DFT results

1. trigonal Pd$_6$Y$_2$P$_3$ (space group P31m, trigonal), neutral native P interstitial (P$_{i}$), 33-atom cell, μ$_i$ = μ$_i$(pure element): DFT (r2SCAN) formation energy 0.02 eV
2. cubic calcium hexafluorotitanate (CaTiF$_6$) (space group Fm-3m, cubic), (001) surface plane, film 8.2 angstroms in thickness: hybrid DFT (HSE06) theoretical lowest direct bandgap 7.114 eV
3. trigonal PtLaMg (space group P31m, trigonal), neutral interstitial C (C$_{i}$), cell size N$_{atoms}$ = 27: hybrid DFT (HSE06) average DOS within approximately ±0.4 eV of the Fermi level 0.547 states/eV per atom
4. (110) monoclinic NiY$_2$F$_8$ surface (space group C2/m, monoclinic), film 11.0 angstroms in thickness: PBEsol+U ionization potential (IP) 6.78 eV
5. Ti2Mn2Co2SnGe (space group P-4m2): r2SCAN+rVV10 volume per atom 12.7 Å³ per atom
6. tetragonal Pt$_6$TiMg (space group P4/mmm, tetragonal), neutral Pt antisite on the Mg site (Pt$_{Mg}$), cell size N$_{atoms}$ = 32: hybrid DFT (HSE06) average DOS within approximately ±0.4 eV of the Fermi level 0.583 states/eV per atom
7. PdAuSn (space group I4mm), (110) surface, 12.5 Å film: HSE12s average DOS within approximately ±0.2 eV of the Fermi level 0.245 states/eV per atom
8. tetragonal GaFeZr$_4$ (space group P4/mcc, tetragonal): hybrid DFT (HSE06) theoretical E$_{gap}$ 0.00 eV
9. SrNi2ZnF8 (space group Cmmm), (100) surface, 10.2 Å film: r2SCAN+rVV10 magnetic moment per atom 0.33 Bohr magnetons per atom
10. tetragonal AgMgBa (space group I4/mmm, tetragonal), neutral native Mg interstitial (Mg$_{i}$), 30-atom cell, μ$_i$ = μ$_i$(pure element): DFT (PBEsol) formation energy 1.14 eV
11. orthorhombic ordered Sc$_{0.4}$Al$_{0.6}$N (space group Imm2, orthorhombic), S replacing N (S$_{N}$) (next to 4 Al), 1 in every 25 substituted: DFT (PBEsol) substitution energy E$_{sub}$ 1.57 eV
12. rhombohedral cadmium chloride (CdCl$_2$) (space group R-3m, rhombohedral): HSE06@PBE theoretical lowest direct bandgap 4.985 eV [expt.: band gap 6.4 eV (single crystal, near-normal-incidence reflectance)]
13. (100) monoclinic Ir$_2$Fe surface (space group C2/m, monoclinic), film 9.3 angstroms in thickness: DFT (PBEsol) (remark: not the ground state) theoretical E$_{gap}$ 0.00 eV
14. TiFe2Si (space group Fm-3m): SevenNet-l3i5 (machine-learned potential) isotropic shear modulus μ (Hill approximation) 76.26 GPa, aggregate Young's modulus Y (VRH) 207.5 GPa, elastic modulus C$_{11}$ 327.6 GPa, elastic modulus C$_{12}$ 207.3 GPa, elastic modulus C$_{44}$ 89.37 GPa, Poisson's ratio (Hill) 0.360
15. Zn$_2$Zr$_3$La$_2$, thin (11-20)-oriented layer, approximately 8 Å thick, indexed in the ordered unit cell, with Lu on the outermost La sites: DFT (r2SCAN) theoretical E$_{gap}$ 0.00 eV
16. (110) monoclinic CdPb$_2$SeTe$_2$ surface (space group C2/m, monoclinic), film 8.3 angstroms in thickness: DFT (r2SCAN) ionization potential (IP) 4.95 eV
17. WTaS$_3$Se, 2D form: mBEEF average DOS within approximately ±0.4 eV of the Fermi level 0.403 states/eV per atom
18. (11-20) trigonal BiInAu surface (space group P3m1, trigonal), film 4.7 angstroms in thickness: MACE-MPA-0 (machine-learned potential) surface energy 0.40 J/m^2
19. NbPd8 (space group I4/mmm), (100) surface, 12.4 Å film: hybrid DFT (HSE06) (remark: doubtful: it includes the strain energy of another functional's geometry) surface energy 1.78 J/m^2
20. (100) tetragonal NbHf$_4$C$_5$ surface (space group I4/m, tetragonal), film 3.6 angstroms in thickness: DFT (r2SCAN) average DOS within approximately ±0.2 eV of the Fermi level 0.487 states/eV per atom
21. BaPd2AsBi (space group Fmmm): DFT (PBEsol) (remark: doubtful: it relaxed to a cell whose proportions differ from the given one's by over 8%) average DOS within approximately ±0.4 eV of the Fermi level 0.450 states/eV per atom
22. Ca3PbMo2O10 (space group Pmm2): hybrid DFT (HSE06) median optical transition energy 8.431 eV
23. (11-20) trigonal Mg$_2$B surface (space group P-3m1, trigonal), film 9.4 angstroms in thickness: hybrid DFT (HSE06) average DOS within approximately ±0.2 eV of the Fermi level 0.329 states/eV per atom
24. RhIrW$_2$, thin (110)-oriented layer, approximately 8 Å thick, with Cu on the outermost Rh sites: DFT (r2SCAN) E$_{vac}$ − E$_F$ 4.57 eV